CaFe2O4-type SrIn2O4 by vdW-DF2 → E_f -2.17 eV atom⁻¹
tetragonal Ba2TbNbO6 [I4/m] by revPBE → lattice parameter along the a axis 6.050 Å, c 8.623 Å; vs experimental value: a = 5.984, c = 8.482 Å (diffraction)
rutile SnO2 [P42/mnm] by GGA-PBEsol → ion-clamped dielectric constant 4.70; vs experimental value: electronic permittivity = 3.92 (rutile, low temperature)
wittichenite BiCu3S3 by OFR2 → atomic volume 18.5 Å^3/atom; vs experimental value: volume = 19.26 Å³/atom (diffraction)
monoclinic K3Nb2AsSe11 [Cc], lattice parameters and atomic positions from r2SCAN+rVV10 by TASK → theoretical minimum direct band gap 1.80 eV
LuAu2 [I4/mmm] by r²SCAN → atomic volume 19.9 Å^3/atom
BaHgS2 [Pmc21] by BEEF-vdW → E_f -1.19 eV atom⁻¹
tetragonal PtHg [P4/mmm] by r2SCAN+D4 → P-wave velocity 3.44 km/s, transverse sound speed c_T 1.44 km/s, Debye temperature T_D 186 K; vs experimental value: PtHg (phase not stated): Debye temperature = 206 K (from two-phase Hg63Pt37 sample, Mössbauer recoil-free fraction)
NaCl-type BaSe by r2SCANh (remark: of the electrons alone, at long wavelengths) → n 2.14, refractive index anisotropy (Δn) 0.000; vs experimental value: refractive index = 2.268 (B1, at 589 nm)
tetragonal NaYTe4O10 [P42/nbc] by rVV10 → E_f -1.69 eV atom⁻¹
Nb2SnC MAX phase [P63/mmc] by r²SCAN → energy required to separate the solid into free neutral atoms 6.42 eV atom⁻¹
ferroelectric LiTaO3, at the r2SCAN geometry by r2SCAN's gap plus its shift to 300 K, by r2SCAN's harmonic phonons, and in part a learned potential's expansion of a structure that it relaxed and DFT didn't → theoretical bandgap energy 3.58 eV; vs experimental value: band gap = 4.7 eV
orthorhombic NaAsSe2 [Pbca] by vdW-DF3-opt2 → E_f -0.53 eV atom⁻¹
(NH4)6Sb4(SO4)3F12 [P3] by GGA-PBEsol → E_f -1.31 eV atom⁻¹
hexagonal YAuGe [P63mc] by PBE0 → lattice parameter along the a axis 4.440 Å, c 7.301 Å; vs experimental value: a = 4.406, c = 7.301 Å (single crystal, 295 K, single-crystal X-ray diffraction)
cubic Sr(NO3)2 [Pa-3], at the r2SCAN geometry by r2SCAN with independent particles and r2SCAN's gap → ion-clamped dielectric constant 2.94; vs experimental value: electronic permittivity = 2.46